[PBEsol + spin-orbit coupling] NiAs-type PtBi: plasma energy = 6.4 eV, root mean square Fermi speed = 0.86 ×10⁶ m/s, states of both spins at Fermi level = 0.47 per eV per atom, electron phonon coupling lambda = 0.52, transport electron phonon coupling = 0.52, phonon energy below which half of the transport coupling lies = 7.7 meV; vs observed: electron–phonon coupling constant 0.5264 (single crystal, by McMillan's formula, McMillan relation from measured Tc and calorimetric Debye temperature)
[r²SCAN] BaMo2O4(PO4)2 in P2_1/c: nearest neighbours (P–O) = 1.53 Å, nearest neighbours (Mo–O) = 1.70 Å, nearest neighbours (Ba–O) = 2.70 Å
[HSE06 + spin-orbit coupling] Y3NTe3 in P2_1/c, holes: Seebeck coefficient at 300 K (doping 1e+18 per cm³) = 377 μV/K, Seebeck coefficient at 300 K (doping 1e+19 per cm³) = 190 μV/K, Seebeck coefficient at 300 K (doping 1e+20 per cm³) = 63 μV/K, Seebeck coefficient at 300 K (doping 1e+21 per cm³) = 28 μV/K
[r2SCAN+U] InCrSbO6 in P4_2nm: rms displacement along one axis at 0 K (In) = 0.032 Å, rms displacement along one axis at 0 K (Cr) = 0.035 Å, rms displacement along one axis at 0 K (Sb) = 0.029 Å, rms displacement along one axis at 0 K (O) = 0.054 Å